Relaxed structures from a DFT study of Co on Ta's site in Ta3N5 (Cmcm)

They can include metastable forms and reference structures, such as a clean host or a free molecule. Learned potentials proposed many of the starting structures, and made any amorphous part.

A periodic cell (CoN50Ta29, charge -3, net moment 3 μB), relaxed in HSE06 with forces of up to 0.18 eV/Å left:
80
Lattice="0 -10.2616 0 0 0 10.2984 -9.6807 -5.1308 0" pbc="T T T"
Ta -3.863 -11.632 0.612
N -0.001 -7.034 0.641
Ta -9.679 -6.475 0.601
Ta -5.811 -6.501 0.617
N -5.786 -12.253 0.742
Ta -7.78 -11.668 0.669
N -3.899 -7.126 0.734
Ta -1.896 -6.541 0.672
N -7.745 -7.109 0.758
N -1.936 -1.972 0.761
N -7.749 -9.778 1.221
N -3.872 -9.78 1.22
N 0 -9.804 1.169
N -5.816 -4.648 1.219
N -1.942 -4.646 1.22
N -7.679 -12.596 2.573
Co -0.006 -8.36 2.577
Ta -7.767 -8.242 2.571
Ta -3.871 -8.222 2.573
N -5.819 -7.536 2.571
N -2.017 -7.465 2.573
Ta -5.83 -3.089 2.572
Ta -1.943 -3.112 2.57
N -0.003 -2.45 2.569
N -3.868 -2.413 2.571
N -7.743 -9.776 3.924
N -3.871 -9.781 3.927
N -5.813 -4.649 3.928
N -1.94 -4.645 3.926
N -0.001 -9.807 3.981
N -5.787 -12.252 4.401
N -7.745 -7.108 4.382
N -3.9 -7.125 4.409
N -1.938 -1.973 4.38
Ta -7.782 -11.666 4.481
Ta -3.866 -11.632 4.536
N -0.003 -7.031 4.5
Ta -5.813 -6.5 4.531
Ta -1.898 -6.536 4.477
Ta -0.001 -1.352 4.548
Ta -9.679 -14.023 5.704
Ta -7.745 -8.919 5.755
Ta -3.872 -8.879 5.758
Ta -5.806 -3.75 5.757
Ta -1.933 -3.79 5.757
N -7.732 -13.416 5.903
N -9.676 -8.32 5.92
N -5.811 -8.289 5.922
N -1.938 -8.285 5.906
N -3.861 -3.158 5.918
N -7.709 -10.742 6.372
N -3.867 -10.741 6.367
N -9.677 -5.616 6.391
N -5.808 -5.61 6.367
N -1.968 -5.612 6.373
N -5.796 -12.968 7.722
N -9.671 -12.897 7.725
Ta -7.739 -12.264 7.724
Ta -3.847 -12.281 7.723
N -7.735 -7.818 7.723
N -3.869 -7.839 7.724
Ta -9.664 -7.151 7.722
Ta -5.799 -7.15 7.724
Ta -1.903 -7.134 7.723
N -1.932 -2.687 7.721
N -9.675 -5.62 9.049
N -7.702 -10.744 9.071
N -3.864 -10.742 9.074
N -5.804 -5.611 9.075
N -1.963 -5.613 9.071
N -7.733 -13.418 9.541
N -9.678 -8.321 9.522
N -5.811 -8.29 9.525
N -1.938 -8.287 9.54
N -3.862 -3.159 9.527
Ta -7.748 -8.917 9.685
Ta -3.874 -8.88 9.683
Ta 0 -8.896 9.738
Ta -5.809 -3.751 9.684
Ta -1.935 -3.79 9.685

A periodic cell (CoN50Ta29, charge -4, net moment 2 μB), relaxed in HSE06 with forces of up to 0.20 eV/Å left:
80
Lattice="0 -10.2616 0 0 0 10.2984 -9.6807 -5.1308 0" pbc="T T T"
N -9.673 -12.154 0.639
Ta -3.86 -11.63 0.61
Ta -9.678 -6.487 0.613
Ta -5.809 -6.507 0.616
N -5.786 -12.257 0.734
Ta -7.774 -11.664 0.669
N -3.889 -7.127 0.733
Ta -1.886 -6.542 0.673
N -7.742 -7.11 0.759
N -1.942 -1.976 0.758
N -9.678 -14.935 1.171
N -7.744 -9.772 1.22
N -3.873 -9.78 1.218
N -5.816 -4.65 1.219
N -1.938 -4.645 1.22
Co -9.673 -13.484 2.592
N -7.669 -12.583 2.57
Ta -7.769 -8.239 2.57
Ta -3.869 -8.214 2.57
N -5.809 -7.531 2.572
N -2.012 -7.45 2.571
Ta -5.821 -3.084 2.571
Ta -1.939 -3.112 2.572
N -0.005 -2.455 2.57
N -3.87 -2.413 2.572
N -7.746 -9.773 3.924
N -3.876 -9.779 3.925
N -5.82 -4.651 3.927
N -1.945 -4.645 3.927
N -0.001 -9.811 3.984
N -5.789 -12.255 4.41
N -7.741 -7.11 4.385
N -3.888 -7.126 4.409
N -1.942 -1.976 4.387
N -9.675 -12.164 4.493
Ta -7.777 -11.665 4.475
Ta -3.862 -11.628 4.534
Ta -5.81 -6.504 4.528
Ta -1.89 -6.54 4.473
Ta -9.679 -6.491 4.55
Ta -0.009 -8.892 5.704
Ta -7.746 -8.913 5.756
Ta -3.88 -8.877 5.761
Ta -5.813 -3.753 5.757
Ta -1.935 -3.789 5.758
N -7.732 -13.417 5.902
N -5.816 -8.288 5.913
N -1.937 -8.283 5.896
N -3.868 -3.162 5.921
N -0.004 -3.187 5.919
N -7.701 -10.743 6.368
N -3.86 -10.742 6.366
N -9.677 -5.619 6.393
N -5.798 -5.615 6.367
N -1.97 -5.615 6.371
N -5.805 -12.969 7.722
N -9.674 -12.9 7.725
Ta -7.751 -12.262 7.72
Ta -3.853 -12.287 7.721
N -7.742 -7.822 7.723
N -3.868 -7.846 7.723
Ta -9.667 -7.156 7.724
Ta -5.802 -7.157 7.722
Ta -1.911 -7.136 7.724
N -1.943 -2.691 7.719
N -7.694 -10.742 9.071
N -3.862 -10.743 9.074
N -5.807 -5.614 9.075
N -1.975 -5.613 9.071
N 0 -0.491 9.056
N -7.733 -13.419 9.541
N -5.813 -8.285 9.535
N -3.868 -3.162 9.518
N -0.004 -3.186 9.524
N -1.935 -8.285 9.551
Ta -7.75 -8.91 9.678
Ta -3.883 -8.875 9.678
Ta -0.005 -8.894 9.741
Ta -5.809 -3.75 9.686
Ta -1.934 -3.787 9.686

A periodic cell (CoN50Ta29, charge -2), relaxed in HSE06 with forces of up to 0.24 eV/Å left:
80
Lattice="0 -10.2616 0 0 0 10.2984 -9.6807 -5.1308 0" pbc="T T T"
Ta -3.864 -11.643 0.615
Ta -5.808 -6.511 0.62
Ta 0.001 -1.299 0.647
Ta -7.766 -11.671 0.68
Ta -1.909 -6.546 0.691
N -5.8 -12.251 0.762
N -7.75 -7.105 0.76
N -3.887 -7.122 0.754
N 0 -7.102 0.849
N -1.933 -1.964 0.764
N -9.679 -14.872 1.239
N -7.744 -9.781 1.224
N -3.887 -9.791 1.212
N -5.802 -4.659 1.212
N -1.943 -4.649 1.223
N -7.719 -12.74 2.574
Ta -3.87 -8.266 2.572
Co -0.004 -8.29 2.576
Ta -7.761 -8.241 2.571
N -1.981 -7.596 2.571
N -5.821 -7.546 2.571
Ta -5.838 -3.134 2.572
Ta -1.95 -3.11 2.57
N -3.867 -2.421 2.571
N -0.004 -2.428 2.568
N -9.68 -14.874 3.911
N -7.728 -9.78 3.922
N -3.887 -9.79 3.935
N -5.795 -4.66 3.935
N -1.95 -4.646 3.921
N -0.003 -7.097 4.292
N -5.801 -12.25 4.381
N -7.75 -7.102 4.379
N -3.887 -7.122 4.388
N -1.935 -1.965 4.377
Ta -7.769 -11.671 4.467
Ta -3.869 -11.642 4.533
Ta -5.812 -6.51 4.528
Ta -1.913 -6.538 4.465
Ta -0.002 -1.307 4.502
Ta -9.678 -13.998 5.695
Ta -7.758 -8.908 5.748
Ta -1.919 -3.782 5.748
Ta -3.87 -8.882 5.761
Ta -5.806 -3.755 5.761
N -7.737 -13.4 5.894
N -9.677 -8.285 5.918
N -5.811 -8.292 5.919
N -1.932 -8.266 5.894
N -3.86 -3.161 5.916
N 0 -0.455 6.349
N -7.773 -10.75 6.352
N -3.86 -10.741 6.368
N -5.815 -5.611 6.368
N -1.906 -5.619 6.351
N -5.804 -12.957 7.722
N -9.671 -12.925 7.726
Ta -7.749 -12.258 7.723
Ta -3.846 -12.276 7.723
N -7.741 -7.812 7.724
N -3.859 -7.828 7.724
Ta -9.664 -7.127 7.721
Ta -5.798 -7.148 7.724
Ta -1.895 -7.127 7.727
N -1.925 -2.682 7.721
N -7.757 -10.752 9.093
N -3.858 -10.742 9.073
N -9.676 -5.591 9.088
N -5.81 -5.611 9.074
N -1.91 -5.619 9.091
N -7.738 -13.404 9.55
N -9.678 -8.288 9.523
N -5.81 -8.293 9.528
N -3.862 -3.161 9.529
N -1.931 -8.268 9.554
Ta -9.678 -14.005 9.747
Ta -7.761 -8.906 9.692
Ta -3.872 -8.883 9.682
Ta -5.809 -3.755 9.68
Ta -1.921 -3.783 9.692

A periodic cell (CoN50Ta29, charge -2, net moment 2 μB), relaxed in HSE06 with forces of up to 0.21 eV/Å left:
80
Lattice="0 -10.2616 0 0 0 10.2984 -9.6807 -5.1308 0" pbc="T T T"
Ta -3.86 -11.63 0.612
Ta -9.679 -6.476 0.626
Ta -5.813 -6.499 0.616
N -5.787 -12.245 0.739
Ta -7.759 -11.672 0.675
N -3.897 -7.117 0.73
Ta -1.915 -6.546 0.68
N -7.749 -7.111 0.758
N 0 -7.129 0.801
N -1.931 -1.974 0.763
N -9.679 -14.905 1.23
N -7.744 -9.78 1.22
N -3.868 -9.779 1.212
N -5.817 -4.647 1.21
N -1.942 -4.649 1.22
N -7.638 -12.615 2.571
Co -0.003 -8.417 2.574
Ta -7.761 -8.245 2.572
Ta -3.883 -8.233 2.571
N -5.829 -7.525 2.571
N -2.057 -7.478 2.57
Ta -5.817 -3.1 2.571
Ta -1.943 -3.116 2.573
N -3.855 -2.402 2.571
N -0.001 -2.447 2.574
N -9.678 -14.907 3.914
N -7.735 -9.781 3.926
N -3.868 -9.779 3.934
N -1.944 -4.65 3.929
N -5.812 -4.648 3.935
N -0.002 -7.137 4.333
N -5.787 -12.245 4.404
N -7.751 -7.11 4.385
N -3.899 -7.118 4.412
N -1.932 -1.974 4.382
Ta -7.761 -11.674 4.469
Ta -3.862 -11.628 4.537
Ta -5.817 -6.498 4.533
Ta -1.918 -6.546 4.467
Ta -0.001 -1.344 4.529
Ta -9.68 -13.999 5.695
Ta -7.753 -8.913 5.751
Ta -3.874 -8.883 5.762
Ta -5.804 -3.754 5.762
Ta -1.926 -3.784 5.753
N -7.738 -13.405 5.896
N -9.676 -8.284 5.92
N -5.815 -8.295 5.924
N -1.934 -8.273 5.897
N -3.859 -3.164 5.921
N -7.763 -10.751 6.354
N -3.862 -10.742 6.37
N -5.817 -5.61 6.369
N -1.917 -5.619 6.355
N 0 -0.466 6.357
N -5.804 -12.954 7.721
N -9.674 -12.933 7.721
Ta -7.745 -12.264 7.721
Ta -3.845 -12.279 7.725
N -7.745 -7.81 7.725
N -3.865 -7.824 7.723
Ta -9.667 -7.124 7.727
Ta -5.805 -7.149 7.724
Ta -1.903 -7.133 7.722
N -1.925 -2.678 7.723
N -7.751 -10.752 9.083
N -3.86 -10.741 9.073
N -9.676 -5.592 9.095
N -5.81 -5.609 9.073
N -1.917 -5.62 9.081
N -7.737 -13.404 9.546
N -9.678 -8.288 9.529
N -5.816 -8.295 9.523
N -1.936 -8.271 9.548
N -3.858 -3.165 9.525
Ta -7.758 -8.913 9.69
Ta -3.878 -8.882 9.679
Ta 0 -8.858 9.744
Ta -5.805 -3.753 9.679
Ta -1.926 -3.788 9.691

A periodic cell (CoN50Ta29, net moment 4 μB), relaxed in HSE06 with forces of up to 0.22 eV/Å left:
80
Lattice="0 -10.2616 0 0 0 10.2984 -9.6807 -5.1308 0" pbc="T T T"
Ta -3.86 -11.627 0.614
Ta -9.675 -6.52 0.602
Ta -5.812 -6.497 0.615
N -5.791 -12.241 0.741
Ta -7.733 -11.672 0.683
N -3.89 -7.113 0.742
Ta -1.943 -6.539 0.684
N -7.749 -7.098 0.771
N -1.931 -1.97 0.767
N -0.003 -7.166 0.855
N -7.741 -9.781 1.213
N -3.877 -9.78 1.211
N -1.944 -4.651 1.214
N -5.807 -4.647 1.209
N -0.002 -9.751 1.262
Co -0.017 -8.435 2.498
N -7.67 -12.644 2.571
Ta -3.889 -8.258 2.575
Ta -7.75 -8.249 2.565
N -5.819 -7.547 2.57
N -2.017 -7.52 2.571
Ta -5.81 -3.121 2.573
Ta -1.948 -3.119 2.566
N -3.865 -2.416 2.57
N -0.003 -2.449 2.575
N -0.009 -9.748 3.848
N -7.746 -9.778 3.935
N -3.88 -9.783 3.937
N -5.795 -4.648 3.935
N -1.933 -4.648 3.934
N -0.002 -7.168 4.324
N -5.798 -12.247 4.403
N -7.745 -7.083 4.367
N -3.883 -7.117 4.402
N -1.936 -1.962 4.371
Ta -7.762 -11.676 4.46
Ta -3.873 -11.635 4.531
Ta -5.801 -6.498 4.532
Ta -1.916 -6.545 4.458
Ta -9.677 -6.584 4.565
Ta -7.74 -8.929 5.761
Ta -3.88 -8.884 5.762
Ta 0 -8.812 5.787
Ta -5.8 -3.753 5.762
Ta -1.942 -3.793 5.758
N -7.739 -13.399 5.896
N -5.817 -8.294 5.923
N -1.932 -8.273 5.893
N -9.676 -8.249 5.887
N -3.857 -3.167 5.924
N 0 -0.451 6.319
N -7.764 -10.75 6.364
N -3.864 -10.741 6.364
N -5.813 -5.609 6.366
N -1.914 -5.62 6.363
N -9.678 -12.976 7.721
N -5.805 -12.939 7.722
Ta -7.721 -12.251 7.729
Ta -3.838 -12.269 7.723
N -7.76 -7.802 7.721
N -3.864 -7.81 7.724
Ta -9.665 -7.094 7.73
Ta -5.815 -7.137 7.724
Ta -1.935 -7.113 7.731
N -1.908 -2.67 7.722
N -7.776 -10.749 9.083
N -3.85 -10.74 9.076
N -9.67 -5.581 9.111
N -5.818 -5.607 9.077
N -1.897 -5.617 9.086
N -5.818 -8.294 9.521
N -3.857 -3.167 9.521
N -7.743 -13.395 9.552
N -1.932 -8.268 9.554
N -9.676 -8.248 9.554
Ta -7.749 -8.915 9.684
Ta -3.878 -8.884 9.679
Ta -0.001 -8.835 9.712
Ta -5.804 -3.751 9.679
Ta -1.933 -3.777 9.687

A periodic cell (CoN50Ta29, charge -1, net moment 3 μB), relaxed in HSE06 with forces of up to 0.27 eV/Å left:
80
Lattice="0 -10.2616 0 0 0 10.2984 -9.6807 -5.1308 0" pbc="T T T"
Ta -3.863 -11.636 0.616
Ta -9.677 -6.479 0.624
Ta -5.81 -6.503 0.619
Ta -7.754 -11.67 0.673
Ta -1.919 -6.538 0.669
N -5.798 -12.243 0.753
N -7.751 -7.097 0.767
N -3.884 -7.115 0.755
N -0.003 -7.142 0.806
N -1.93 -1.968 0.765
N -7.751 -9.781 1.217
N -3.878 -9.785 1.215
N -5.809 -4.651 1.213
N -1.934 -4.651 1.218
N -0.01 -9.75 1.251
N -7.696 -12.66 2.572
Co -0.04 -8.424 2.571
Ta -3.887 -8.257 2.572
Ta -7.761 -8.25 2.57
N -5.821 -7.554 2.571
N -1.987 -7.54 2.573
Ta -5.821 -3.12 2.572
Ta -1.947 -3.119 2.571
N -3.866 -2.42 2.571
N -0.004 -2.447 2.571
N -9.68 -14.88 3.896
N -7.743 -9.78 3.927
N -3.876 -9.785 3.934
N -5.804 -4.652 3.934
N -1.935 -4.649 3.929
N -0.005 -7.139 4.34
N -5.799 -12.245 4.39
N -7.752 -7.098 4.375
N -3.885 -7.114 4.389
N -1.932 -1.969 4.376
Ta -7.758 -11.669 4.473
Ta -3.867 -11.637 4.532
Ta -9.68 -6.481 4.521
Ta -5.813 -6.503 4.53
Ta -1.924 -6.536 4.481
Ta -9.679 -13.979 5.729
Ta -7.751 -8.912 5.753
Ta -3.874 -8.884 5.763
Ta -5.803 -3.752 5.763
Ta -1.924 -3.777 5.753
N -7.737 -13.401 5.899
N -9.674 -8.273 5.909
N -5.811 -8.29 5.918
N -1.933 -8.27 5.9
N -3.858 -3.16 5.918
N -0.002 -0.46 6.336
N -7.768 -10.747 6.358
N -3.863 -10.74 6.367
N -5.813 -5.609 6.366
N -1.912 -5.614 6.36
N -5.802 -12.95 7.723
N -9.673 -12.946 7.723
Ta -7.735 -12.256 7.722
Ta -3.843 -12.274 7.723
N -7.745 -7.808 7.723
N -3.863 -7.822 7.724
Ta -9.663 -7.119 7.722
Ta -5.803 -7.142 7.724
Ta -1.914 -7.125 7.724
N -1.918 -2.676 7.723
N -7.763 -10.747 9.082
N -3.858 -10.74 9.076
N -9.669 -5.591 9.104
N -5.807 -5.609 9.076
N -1.906 -5.616 9.084
N -7.738 -13.402 9.546
N -9.676 -8.274 9.536
N -5.812 -8.29 9.529
N -1.933 -8.272 9.546
N -3.859 -3.162 9.529
Ta -9.679 -13.979 9.71
Ta -7.755 -8.91 9.685
Ta -3.875 -8.883 9.679
Ta -5.805 -3.753 9.678
Ta -1.925 -3.777 9.688

A periodic cell (CoN50Ta29, charge -1, net moment 1 μB), relaxed in HSE06 with forces of up to 0.15 eV/Å left:
80
Lattice="0 -10.2616 0 0 0 10.2984 -9.6807 -5.1308 0" pbc="T T T"
Ta -3.863 -11.64 0.612
Ta -9.679 -6.452 0.634
Ta -5.81 -6.504 0.615
Ta -7.75 -11.667 0.676
Ta -1.924 -6.531 0.668
N -5.802 -12.247 0.757
N -7.746 -7.1 0.771
N -3.877 -7.115 0.768
N -0.005 -7.141 0.838
N -1.933 -1.965 0.768
N -7.746 -9.782 1.22
N -3.883 -9.787 1.216
N -0.01 -9.75 1.233
N -5.81 -4.654 1.214
N -1.941 -4.646 1.218
N -7.723 -12.675 2.572
Ta -3.892 -8.269 2.572
Co -0.023 -8.331 2.57
Ta -7.76 -8.246 2.571
N -5.808 -7.581 2.572
N -1.939 -7.537 2.571
Ta -5.822 -3.128 2.571
Ta -1.948 -3.113 2.571
N -3.876 -2.431 2.571
N -0.005 -2.441 2.571
N -7.732 -9.782 3.926
N -3.877 -9.786 3.931
N -0.01 -9.75 3.912
N -5.807 -4.654 3.933
N -1.944 -4.645 3.928
N -0.006 -7.138 4.308
N -5.802 -12.248 4.386
N -7.747 -7.099 4.371
N -3.879 -7.115 4.375
N -1.935 -1.966 4.374
Ta -7.752 -11.666 4.471
Ta -3.866 -11.639 4.537
Ta -5.812 -6.503 4.534
Ta -1.925 -6.528 4.48
Ta -0.001 -1.322 4.514
Ta -7.752 -8.907 5.75
Ta 0.001 -8.874 5.718
Ta -3.868 -8.884 5.763
Ta -5.81 -3.753 5.765
Ta -1.922 -3.773 5.753
N -7.742 -13.403 5.898
N -9.675 -8.282 5.915
N -5.805 -8.288 5.915
N -1.932 -8.268 5.904
N -3.863 -3.156 5.917
N -7.779 -10.749 6.351
N -3.863 -10.741 6.366
N -9.676 -5.597 6.35
N -5.811 -5.611 6.365
N -1.9 -5.616 6.352
N -5.808 -12.955 7.723
N -9.675 -12.941 7.722
Ta -7.746 -12.258 7.722
Ta -3.847 -12.275 7.724
N -7.74 -7.813 7.723
N -3.863 -7.827 7.724
Ta -9.661 -7.133 7.723
Ta -5.801 -7.147 7.724
Ta -1.905 -7.131 7.723
N -1.923 -2.679 7.723
N -7.771 -10.749 9.089
N -3.856 -10.74 9.076
N -9.671 -5.597 9.092
N -5.809 -5.611 9.078
N -1.9 -5.616 9.089
N -7.743 -13.403 9.546
N -9.675 -8.284 9.53
N -5.807 -8.289 9.532
N -1.933 -8.268 9.543
N -3.865 -3.157 9.53
Ta -7.756 -8.908 9.69
Ta -3.87 -8.883 9.678
Ta -0.001 -8.873 9.72
Ta -5.812 -3.751 9.676
Ta -1.924 -3.773 9.689

A periodic cell (CoN50Ta29, charge +1, net moment 3 μB), relaxed in HSE06 with forces of up to 0.36 eV/Å left:
80
Lattice="0 -10.2616 0 0 0 10.2984 -9.6807 -5.1308 0" pbc="T T T"
Ta -3.879 -11.649 0.633
Ta -9.678 -6.687 0.612
Ta -5.794 -6.515 0.633
Ta -7.744 -11.667 0.678
N 0 -7.125 0.733
Ta -1.931 -6.535 0.683
N -5.801 -12.269 0.759
N -7.725 -7.146 0.775
N -3.88 -7.139 0.754
N -1.952 -2.007 0.776
N -7.743 -9.794 1.219
N -3.865 -9.795 1.237
N -5.823 -4.662 1.238
N -1.94 -4.658 1.218
N -9.679 -15.01 1.293
N -7.724 -12.582 2.599
N -0.005 -9.66 2.57
Ta -7.712 -8.278 2.57
Ta -3.859 -8.251 2.589
Co -0.006 -7.712 2.626
N -5.785 -7.583 2.578
N -1.963 -7.429 2.599
Ta -5.842 -3.117 2.591
Ta -1.983 -3.146 2.574
N -3.894 -2.454 2.582
N 0 -2.486 2.553
N -7.735 -9.798 3.949
N -3.863 -9.781 3.942
N -5.82 -4.651 3.947
N -1.938 -4.663 3.951
N -7.723 -7.103 4.347
N -5.799 -12.255 4.414
N -3.881 -7.131 4.415
N -1.953 -1.968 4.35
Ta -7.733 -11.675 4.519
Ta -3.87 -11.633 4.539
N -0.002 -7.221 4.527
Ta -5.802 -6.503 4.544
Ta -1.942 -6.542 4.51
Ta -9.675 -6.732 4.59
Ta -7.703 -8.933 5.773
Ta -3.883 -8.894 5.772
N -9.676 -8.232 5.844
Ta -5.803 -3.761 5.775
Ta -1.983 -3.799 5.776
N -5.815 -8.295 5.934
N -3.864 -3.164 5.93
N -7.71 -13.409 5.957
Ta -0.004 -8.693 6.028
N -1.969 -8.274 5.956
N -9.68 -5.512 6.116
N -7.723 -10.738 6.396
N -3.867 -10.749 6.37
N -5.804 -5.618 6.371
N -1.97 -5.604 6.398
N -5.776 -12.933 7.748
Ta -3.83 -12.254 7.739
N -7.774 -7.795 7.717
N -3.897 -7.809 7.748
Ta -5.829 -7.128 7.739
N -1.901 -2.66 7.712
Ta -7.646 -12.249 7.774
N -0.001 -7.807 7.773
Ta -9.669 -7.064 7.771
Ta -2.019 -7.113 7.769
N -7.702 -10.751 9.096
N -3.858 -10.752 9.102
N -9.673 -5.605 9.091
N -5.814 -5.622 9.099
N -1.976 -5.618 9.096
N -7.743 -13.432 9.545
N -9.679 -8.269 9.509
N -5.814 -8.304 9.528
N -1.933 -8.3 9.548
N -3.865 -3.174 9.53
Ta -7.716 -8.92 9.687
Ta -3.873 -8.898 9.712
Ta -5.809 -3.772 9.712
Ta -1.97 -3.79 9.69
Ta -0.003 -8.881 9.778

A periodic cell (CoN50Ta29, charge +1, net moment 1 μB), relaxed in HSE06 with forces of up to 0.36 eV/Å left:
80
Lattice="0 -10.2616 0 0 0 10.2984 -9.6807 -5.1308 0" pbc="T T T"
Ta -3.873 -11.644 0.635
Ta -9.678 -6.677 0.588
Ta -5.801 -6.513 0.636
Ta -7.747 -11.676 0.681
N -0.001 -7.181 0.689
N -3.886 -7.141 0.749
Ta -1.928 -6.545 0.686
N -5.796 -12.268 0.755
N -7.729 -7.144 0.783
N -1.95 -2.006 0.784
N -7.777 -9.799 1.224
N -3.866 -9.791 1.243
N -5.823 -4.66 1.241
N -1.907 -4.664 1.222
N -0.005 -9.868 1.284
N -0.011 -9.508 2.477
N -7.709 -12.534 2.599
Ta -7.721 -8.277 2.569
Ta -3.859 -8.239 2.59
N -5.788 -7.589 2.583
Co -0.007 -7.537 2.624
N -1.98 -7.38 2.598
Ta -5.841 -3.103 2.589
Ta -1.974 -3.144 2.572
N -3.893 -2.459 2.585
N -0.001 -2.46 2.563
N -3.86 -9.786 3.939
N -5.824 -4.654 3.943
N -7.754 -9.807 3.952
N -1.92 -4.671 3.953
N -5.799 -12.264 4.427
N -7.721 -7.113 4.355
N -3.883 -7.14 4.429
N -1.954 -1.978 4.359
Ta -7.741 -11.688 4.514
Ta -3.87 -11.638 4.538
Ta -1.935 -6.555 4.506
Ta -5.802 -6.505 4.545
N -0.003 -7.269 4.551
Ta -9.675 -6.792 4.626
Ta -7.689 -8.951 5.775
Ta -3.883 -8.9 5.769
Ta -5.8 -3.77 5.771
Ta -1.995 -3.819 5.778
N -9.676 -8.269 5.859
N -5.817 -8.305 5.939
N -3.861 -3.177 5.933
N -7.707 -13.431 5.976
Ta -0.003 -8.705 6.032
N -1.97 -8.297 5.978
N -9.678 -5.532 6.12
N -7.709 -10.751 6.398
N -3.866 -10.756 6.369
N -5.803 -5.626 6.373
N -1.982 -5.619 6.4
N -5.757 -12.932 7.746
Ta -3.817 -12.252 7.742
N -7.783 -7.798 7.72
N -3.915 -7.812 7.748
Ta -5.838 -7.128 7.743
N -1.889 -2.663 7.714
Ta -7.616 -12.253 7.769
N -0.001 -7.811 7.784
Ta -9.668 -7.051 7.774
Ta -2.047 -7.118 7.767
N -7.684 -10.753 9.095
N -3.851 -10.754 9.103
N -9.674 -5.607 9.11
N -5.816 -5.623 9.103
N -1.994 -5.62 9.094
N -7.726 -13.435 9.531
N -9.679 -8.27 9.523
N -5.822 -8.307 9.533
N -1.951 -8.301 9.533
N -3.856 -3.175 9.535
Ta -7.719 -8.928 9.689
Ta -3.884 -8.898 9.715
Ta -0.003 -8.826 9.696
Ta -5.799 -3.77 9.713
Ta -1.966 -3.798 9.692

A periodic cell (CoN50Ta29, charge +4), relaxed in DD-RSH-CAM with forces of up to 0.31 eV/Å left:
80
Lattice="0 -10.2616 0 0 0 10.2984 -9.6807 -5.1308 0" pbc="T T T"
Ta -9.677 -6.856 0.505
Ta -7.711 -11.67 0.61
Ta -3.87 -11.631 0.639
Ta -5.802 -6.499 0.632
Ta -1.962 -6.541 0.62
N -0.001 -7.274 0.654
N -5.812 -12.252 0.756
N -7.725 -7.093 0.809
N -3.87 -7.131 0.754
N -1.953 -1.965 0.805
N -7.744 -9.803 1.192
N -3.851 -9.778 1.228
N -1.939 -4.67 1.19
N -5.837 -4.646 1.225
N -0.024 -9.958 2.024
N -7.796 -12.558 2.571
Ta -7.716 -8.305 2.571
Ta -3.867 -8.231 2.573
N -5.774 -7.606 2.573
N -1.885 -7.392 2.574
Co -0.001 -7.379 2.572
Ta -1.982 -3.174 2.572
Ta -5.841 -3.1 2.573
N -3.908 -2.475 2.572
N -0.001 -2.541 2.573
N 0 -9.955 3.112
N -3.841 -9.778 3.919
N -5.837 -4.646 3.925
N -7.739 -9.805 3.957
N -1.944 -4.67 3.956
N -7.725 -7.095 4.336
N -1.953 -1.968 4.341
N -5.811 -12.252 4.387
N -3.871 -7.131 4.391
Ta -7.711 -11.673 4.54
Ta -3.869 -11.63 4.511
N -0.002 -7.276 4.487
Ta -5.805 -6.499 4.518
Ta -1.966 -6.539 4.532
Ta -9.676 -6.854 4.639
Ta -3.893 -8.903 5.746
Ta -5.786 -3.772 5.749
Ta -7.677 -8.935 5.777
Ta -2.006 -3.805 5.778
N -9.676 -8.281 5.89
N -5.819 -8.285 5.921
N -3.858 -3.158 5.917
N -7.71 -13.428 5.963
Ta -0.002 -8.711 5.986
N -1.966 -8.296 5.961
N -9.678 -5.55 6.168
N -3.875 -10.746 6.348
N -7.689 -10.743 6.381
N -5.798 -5.614 6.351
N -1.989 -5.613 6.381
N -5.731 -12.912 7.725
Ta -7.563 -12.241 7.723
Ta -3.808 -12.214 7.724
N -7.815 -7.756 7.725
N -3.938 -7.791 7.724
N 0 -7.774 7.725
Ta -5.847 -7.093 7.723
Ta -2.098 -7.105 7.726
Ta -9.669 -6.952 7.721
N -1.859 -2.627 7.723
N -7.687 -10.744 9.062
N -3.863 -10.745 9.097
N -5.798 -5.616 9.094
N -2.003 -5.612 9.063
N -9.678 -5.553 9.271
N -7.71 -13.429 9.485
Ta -0.003 -8.712 9.46
N -5.82 -8.287 9.527
N -1.966 -8.297 9.488
N -3.86 -3.158 9.532
N -9.677 -8.283 9.552
Ta -7.678 -8.937 9.664
Ta -3.895 -8.902 9.697
Ta -5.788 -3.775 9.695
Ta -2.01 -3.803 9.665
